Q: What does r²SCAN give for SnLiBr3 (11-20) in No. 161 (d_slab = 10.8 Å) (remark: doubtful: it includes the strain energy of another functional's geometry)?
A: The E_surf is 0.16 J m-2.

Task: estimate the optPBE-vdW result for Fe2LaSi in No. 166.
Answer: DOS within ~0.2 eV of EF 0.694 states/eV per atom, mean Fermi speed 3.082 10⁵ m/s, spin polarisation of the electronic states near the Fermi level 4.30 % and largest atomic spin magnetic moment 1.495 Bohr magnetons

Task: estimate the PBEsol result for the point defect Nb_W (6-fold site) in a sheet of WSTe (1 out of 12) (remark: doubtful).
Answer: workfunction 5.05 eV

Task: estimate the HSE06 result for the point defect Cd_In (q = 0) (site 2 of 2) in SnIn2CdO6 in No. 146 (30-atom simulation cell).
Answer: theoretical widest DOS gap near the Fermi level EF 2.133 eV, theoretical energy separation between the highest filled and lowest empty states 0.000 eV, net μ_spin per cell 1 Bohr magnetons and largest atomic spin magnetic moment 0.148 Bohr magnetons

Q: What does PBEsol+DMFT give for Co3RuNb2 (10-10) in No. 194 (d_slab = 4.1 Å)?
A: The largest persistent d-electron local moment in the paramagnet is 0.501 Bohr magnetons, the largest instantaneous d-shell magnetic moment is 1.773 Bohr magnetons and the mass enhancement m*/m is 1.524.

In experiments on bulk LiO (P63/mmc), the optical gap is 3.0 eV (powder, 295 K, UV/Vis diffuse reflectance).
Task: estimate the HSE06 result for the (010) surface of LiO in Pnma (9.8 Å film).
Answer: theoretical band gap Eg 4.29 eV

Q: What does HSE06 give for AlRh5 (110) in No. 123 (d_slab = 7.7 Å)?
A: The DOS within ~0.2 eV of EF is 0.977 states/eV per atom.

Task: estimate the r²SCAN result for a neutral Sn vacancy (site 1 of 2) in Ag12InSn3 in P4/mmm (32-atom cell) (remark: doubtful).
Answer: DOS within ~0.4 eV of EF 0.316 states/eV per atom

Task: estimate the HSE06 result for SnGeCSi5 in No. 16 (remark: doubtful: it includes the strain energy of another functional's geometry).
Answer: mixing enthalpy with respect to P-42m SnGe2Si5 and P-42m SnC2Si5 58.94 meV per atom

Task: estimate the LDA result for CoHf3Ge2 in No. 62.
Answer: DOS within ~0.4 eV of EF 0.660 states/eV per atom

Q: What does HSE06 give for NaAsS2 (001) in No. 15 (d_slab = 5.5 Å)?
A: The average nearest-neighbor distance is 2.381 Å, the extent of the slab's atomic coordinates along the surface normal is 3.066 Å and the minimum distance between any two atoms is 2.161 Å.

Task: estimate the MS-B86bl result for PtCoSi in No. 216.
Answer: theoretical band gap Eg 0.00 eV

Q: What does LDA give for a neutral C-on-N antisite (site 3 of 3) in Hf6CN5 in P2/m (24-atom cell, from the pure elements) (remark: doubtful: it includes the strain energy of another functional's geometry)?
A: The formation energy E_f is 1.97 eV.

Experiment gives undoped Ta2O5 (phase not stated) a band gap of 4.2 eV (300 K).
Q: What does TPSSh give for a neutral O vacancy (site 2 of 3) in Ta2O5 in Cmcm (42-atom cell)?
A: The theoretical widest DOS gap near the Fermi level EF is 3.814 eV.

Task: estimate the LDA result for the point defect V_Ir (q = 0) (site 2 of 3) in Ir5Ta in No. 65 (supercell of 36 atoms, under tantalum-rich conditions) (remark: doubtful: it includes the strain energy of another functional's geometry).
Answer: formation energy E_f 2.59 eV

Task: estimate the HSE06 result for Ag5Zr (110) in No. 123 (d_slab = 8.3 Å) (remark: doubtful: it includes the strain energy of another functional's geometry).
Answer: E_surf 1.06 J m-2

Q: What does HSE06 give for a substitutional vanadium impurity at the Ta site in M'-TaYO4 in No. 13 (1 out of 4)?
A: The a is 5.067 Å, the lattice constant b is 5.447 Å, the c lattice constant is 5.269 Å, the average of the 6 shortest interatomic distances from the doping site is 1.943 Å and the relative variation of the volume per atom is -1.781 %.

Task: estimate the PBEsol result for the (110) surface of PtNi4Cu4 in I4/mmm (10.7 Å film).
Answer: average nearest-neighbor distance 2.470 Å, extent of the slab's atomic coordinates along the surface normal 8.922 Å and minimum distance between any two atoms 2.457 Å

Q: What does PET-MAD-S 1.6 (machine-learned potential) give for a neutral Bi vacancy in Zr6TiBi2 in P31m (27-atom cell, from the pure elements)?
A: The formation energy E_f is 3.53 eV.

Task: estimate the PBEsol result for CoPdNi2 in R3m.
Answer: lowest zone-center optical phonon frequency (negative if imaginary) 80.72 cm⁻¹

Task: estimate the WC result for a (0001) film of Mn2Ga2Si (about 10 Å thick (on the ordered crystal's own axes)).
Answer: net magnetic moment μ 0.76 Bohr magnetons per atom

Q: What does r²SCAN+rVV10 give for the point defect P_O (site 2 of 2) in In2MgGeO6 in No. 146 (1 out of 24)?
A: The net μ_spin per cell is 1 Bohr magnetons and the largest atomic spin magnetic moment is 0.390 Bohr magnetons.

Q: What does MACE-MPA-0 (machine-learned potential) give for the point defect Ga_In (q = 0) (site 2 of 2) in Al2Ga3In3P8 in No. 81 (32-atom cell, chemical potentials of the pure elements)?
A: The formation energy E_f is -0.31 eV.

Task: estimate the MS-B86bl result for a 2D sheet of Cr2Se2ClI in No. 25 (2-layer slab).
Answer: largest atomic spin magnetic moment 3.084 Bohr magnetons

Task: estimate the MACE-MPA-0 (machine-learned potential) result for Hf4MnRh3 in P4/mmm.
Answer: formation energy per atom -0.74 eV/atom

Task: estimate the HSE06 result for RhKCs2Cl6 (110) in No. 225 (d_slab = 11.2 Å).
Answer: electron affinity χ 3.60 eV

Task: estimate the LDA result for a 2D sheet of ordered Zr0.5Ti0.5S2 in No. 10 (2-layer slab) (remark: doubtful: the gap is so narrow that the bands may be inverted).
Answer: electron band mass 0.43 m_e

Task: estimate the r²SCAN result for V3P in No. 82.
Answer: formation energy per atom -0.72 eV/atom

Task: estimate the PBEsol result for GaZn2Ca3 (110) in No. 123 (d_slab = 7.6 Å).
Answer: E_surf 0.80 J m-2

Task: estimate the r²SCAN+D3(BJ)-ATM+SOC result for Ga substituting for Au (next to 12 Au) in RhAu7 in Fm-3m (1 in 28).
Answer: DOS within ~0.4 eV of EF 0.530 states/eV per atom

Q: What does MS-B86bl give for the point defect Ga_Si in Os2YbSi2 in No. 139 (1 out of 10) (remark: doubtful: it includes the strain energy of another functional's geometry)?
A: The substitutional energy is 1.09 eV.

Task: estimate the PBEsol+DMFT result for the point defect Ir_Rh in CoRh2Hf3 in No. 123 (Ir doping level: 12.5%) (remark: doubtful: the result may owe much to the strain of another method's geometry).
Answer: largest persistent d-electron local moment in the paramagnet 0.439 Bohr magnetons and largest instantaneous d-shell magnetic moment 1.464 Bohr magnetons